Computed values

Compound & Symmetry & System & experiment & Functional & Remark & Result \\
\hline
Ag$_{5}$Cu & Amm2 & - & - & r2SCAN meta-GGA & - & near-Fermi-level density of states (DOS, window half-width ≈ 0.2 eV) 0.274 states/eV per atom \\
BaSrTlInI$_{6}$ & R3 & - & - & HSE06 hybrid DFT & doubtful: it includes the strain energy of another functional's geometry & E$_{mix}$ (ref. BaSrTl$_{2}$I$_{6}$ and BaSrIn$_{2}$I$_{6}$, both R3) 0.146 meV/atom \\
(010) Fe$_{2}$GeO$_{5}$ surface & Cmcm & 9.8 Å thick film & - & r²SCAN+rVV10 & - & near-Fermi-level density of states (DOS, window half-width ≈ 0.2 eV) 0.113 states/eV per atom; spin polarization ratio near the Fermi energy -12.97 %; largest atomic spin magnetic moment 3.941 μB \\
(010) Fe$_{5}$Ir surface & Cmmm & 4.3 Å thick film & - & PBEsol+DMFT & - & largest long-lived d-shell local moment in the paramagnetic state 2.800 μB; largest instantaneous d-shell magnetic moment 2.930 μB \\
CaSc2Zn9 & C2/m & - & - & DFT (PBEsol) & - & lowest zone-center optical phonon frequency (negative if imaginary) 88.15 cm⁻¹ \\
Sc10Sb3As3 & P-62m & neutral Sb interstitial, 32-atom cell, from the pure elements & - & HSE06 hybrid DFT & doubtful: it includes the strain energy of another functional's geometry & E$_{form}$ -1.65 eV \\
(110) Ti$_{2}$MoPd surface & Fm-3m & 6.6 Å thick film & - & HSE06 hybrid DFT & - & vacuum work function 4.49 eV \\
Cu$_{3}$GaAl$_{2}$Se$_{6}$ & C2 & P$_\text{Se}$ (site 4 of 6), 1 out of 12 & - & r²SCAN+D3(BJ)-ATM & - & substitutional energy 1.11 eV \\
Ba$_{6}$GaBiSb & P-6 & - & - & rVV10 & - & near-Fermi-level density of states (DOS, window half-width ≈ 0.4 eV) 1.057 states/eV per atom \\
Nb$_{5}$Co & P4/mmm & - & - & r2SCAN meta-GGA & - & theoretical energy gap 0.00 eV \\
SbH$_{4}$Br & P4/nmm & - & - & rev-vdW-DF2 & - & incompressibility 19 GPa \\
Hf$_{2}$Pt$_{2}$InSb & I-42d & - & - & vdW-DF-cx & - & theoretical energy gap 0.87 eV \\
(0001) corundum-type indium oxide surface & R-3c & 4.9 Å thick film & In2O3 (Ia-3): ionisation energy 8.15 eV & WC & - & ionization potential 5.81 eV \\
MgScGa & P63/mmc & (10-10) surface, 16.4 Å film & - & HSE06 hybrid DFT & - & theoretical energy gap 0.00 eV \\
Pt$_{5}$PbSi & P4/mmm & neutral Pb$_\text{i}$, supercell of 28 atoms & - & HSE06 hybrid DFT & - & near-Fermi-level density of states (DOS, window half-width ≈ 0.4 eV) 0.264 states/eV per atom \\
(100) ZrTaN$_{3}$ surface & Pnma & 8.6 Å thick film & - & HSE06 hybrid DFT & - & mean nearest-neighbour (NN) spacing 2.068 Å; film thickness t from the outermost nuclear positions 7.788 Å; minimum interatomic distance 1.907 Å \\
(100) ZrCoBC surface & P4/nmm & 10.1 Å thick film & - & DFT (PBEsol) & - & vacuum work function 4.43 eV \\
stannite copper cadmium germanium selenide & - & - & band gap 1.2 eV (α, stannite type) & LC-ωPBE & - & theoretical maximum bandgap in the neighbourhood of the Fermi energy 5.229 eV; theoretical occupied-unoccupied gap 5.229 eV \\
ordered PbS$_{0.5}$Se$_{0.5}$ & Pm & Cl$_\text{S}$ (site 2 of 3), 1 out of 6 & undoped PbS0.5Se0.5 (alloy, Fm-3m): band gap 0.33 eV (300 K) & TASK & - & theoretical maximum bandgap in the neighbourhood of the Fermi energy 0.969 eV; theoretical occupied-unoccupied gap 0.000 eV \\
TaRh2Zn & I4/mmm & - & - & r2SCAN meta-GGA & - & formation energy per atom -0.65 eV atom⁻¹ \\
K$_{2}$Mg$_{3}$SiP$_{4}$ & C2 & Cu$_\text{Mg}$ (site 1 of 3), 1 out of 9 & - & DFT-LDA & doubtful: it includes the strain energy of another functional's geometry & substitutional energy 1.38 eV \\
SrCoO$_{2}$Br & Cmcm & - & - & DFT (PBEsol) & - & near-Fermi-level density of states (DOS, window half-width ≈ 0.4 eV) 0.475 states/eV per atom; spin polarization ratio near the Fermi energy -97.70 %; largest atomic spin magnetic moment 1.559 μB \\
Pd$_{5}$S & P-1 & - & - & r2SCAN meta-GGA & - & elastic-constant Debye temperature T$_{D}$ 254.7 K \\
IrNiO$_{4}$ & - & thin film exposing the (010) face, thickness ≈ 12 Å, indexed as {110} in the underlying tetragonal cell & - & DFT (PBEsol) & - & cell parameter a 3.055 Å; lattice parameter b 6.159 Å; mean nearest-neighbour (NN) spacing 1.900 Å; geometric thickness (center to center of the outermost atoms) 11.87 Å \\
TiCu$_{2}$Al & Fm-3m & - & - & HSE12s & - & near-Fermi-level density of states (DOS, window half-width ≈ 0.4 eV) 0.320 states/eV per atom \\
NaFeH$_{3}$ & P6$_{3}$/mmc & - & - & HSE06 hybrid DFT & doubtful: it includes the strain energy of another functional's geometry & formation energy per atom 0.02 eV atom⁻¹ \\
Ni$_{2}$AgSi & - & thin film exposing the (110) face, ~8 Å thick, indexed on the ordered crystal's axes, outermost Ag replaced by Au & - & DFT (PBEsol) & - & mean nearest-neighbour (NN) spacing 2.397 Å; geometric thickness (center to center of the outermost atoms) 5.968 Å; distance from a substituted site to the nearest host atom in the film 2.727 Å \\
CsCuF$_{3}$ & I4/mcm & - & - & r2SCAN meta-GGA & - & cell parameter a 6.472 Å; c-axis length 7.841 Å; mass per unit volume 5.125 g cm⁻³; mean nearest-neighbour (NN) spacing 2.105 Å; minimum interatomic distance 1.839 Å \\
K$_{3}$ReH$_{6}$ & Fm-3m & Rb-on-K substitution (6-fold site), substituted fraction x = 1/12 & - & MS-PBEl & - & theoretical occupied-unoccupied gap 0.000 eV \\
Ta$_{5}$Te$_{2}$ & - & Nb$_\text{Ta}$ (next to 13 Ta and 1 Te) in a sheet, 1 out of 20 & - & PET-MAD-S 1.6 (machine-learned potential) & - & substitutional energy -0.09 eV \\
Ni (nickel) & Fm-3m & neutral H$_\text{i}$, supercell of 27 atoms & - & r2SCAN meta-GGA & - & near-Fermi-level density of states (DOS, window half-width ≈ 0.4 eV) 1.186 states/eV per atom; spin polarization ratio near the Fermi energy -75.83 %; net spin magnetic moment per cell 19.33 μB; largest atomic spin magnetic moment 0.769 μB \\
(001) TaSi surface & P2$_{1}$3 & 10.0 Å thick film & - & HSE06 hybrid DFT & doubtful: it includes the strain energy of another functional's geometry & surface energy γ 2.44 J/m2 \\